Simulation summary

With GGA-PBEsol, we obtain for MnZnO3 (manganese zinc oxide) in R32 a largest spin moment on one atom of 2.241 μB.
Calculations on a neutral native phosphorus interstitial (P_{i}) in GaAl5P6 (gallium aluminum phosphide) in C222 (24 atoms per supercell) with r2SCAN+D3(BJ) yield a largest spin moment on one atom of 0.132 μB.
With r²SCAN, we obtain for N substituting for O (next to 2 Al and 2 Y) in YAlO3 in R32 (16.7% N) (remark: doubtful) a largest spin moment on one atom of 0.530 μB.
Calculations on 2H-BaMnO3 in P63/mmc with LAK yield a largest spin moment on one atom of 2.825 μB. When it is measured, the ordered moment is 1.31 μB (for Mn, 1.7 K, neutron powder diffraction).
With optB86b-vdW, we obtain for a neutral Zn vacancy in Mg5ZnO6 in Amm2 (48-atom cell) a largest spin moment on one atom of 0.001 μB.
Calculations on the wolframite NiWO4 (001) surface (t_film = 9.9 Å) with GGA-PBE yield a largest spin moment on one atom of 1.592 μB.
With GGA-PBE, we obtain for CeRu2Si2 (cerium ruthenium silicide) in I4/mmm a largest spin moment on one atom of 0.441 μB.
Calculations on the trirutile Fe2TeO6 (001) surface (t_film = 4.5 Å) with PBE+U (remark: not the ground state) yield a largest spin moment on one atom of 3.988 μB.
Calculations on the K2NiF4-type K2MnF4 (001) surface (t_film = 13.1 Å) with LDA yield a largest spin moment on one atom of 4.854 μB.
Calculations on N substituting for O (next to 2 Hf) in Ba2HfZrO6 in P4/mmm (1 in 18) with GGA-PBEsol (remark: doubtful) yield a largest spin moment on one atom of 0.480 μB.
Calculations on the neutral hafnium vacancy (VHf) in HfGeO4 in Cmmm (48 atoms per supercell) with GGA-PBE yield a largest spin moment on one atom of 0.436 μB.
Calculations on YBaCuFeO5 in P4mm with GGA-PBE yield a largest spin moment on one atom of 3.706 μB.
With HSE, we obtain for Cu4MnCdSn2S8 in Amm2 a largest spin moment on one atom of 4.290 μB.
With GGA-PBE, we obtain for the (010) face of Na2MnCl4 (sodium manganese chloride) in Pbam (t_film = 6.0 Å) a largest spin moment on one atom of 4.463 μB.
With GGA-PBEsol, we obtain for the (101) face of KFe2As2 (potassium iron arsenide) in I4/mmm (t_film = 3.6 Å) (remark: doubtful: the k-mesh, or the interpolation on it, may be too coarse) a largest spin moment on one atom of 2.042 μB.
Calculations on the neutral antimony vacancy (VSb) (site 2 of 3) in Al6PAs2Sb3 in P3m1 (48 atoms per supercell) with r²SCAN yield a largest spin moment on one atom of 0.122 μB.